How well do first-principles methods describe Cs2VO(P2O7) (Pnma)?

Volume. Calculations give 17.87 Å³/atom with r²SCAN+U. In the lab it is 17.62 Å³/atom (diffraction).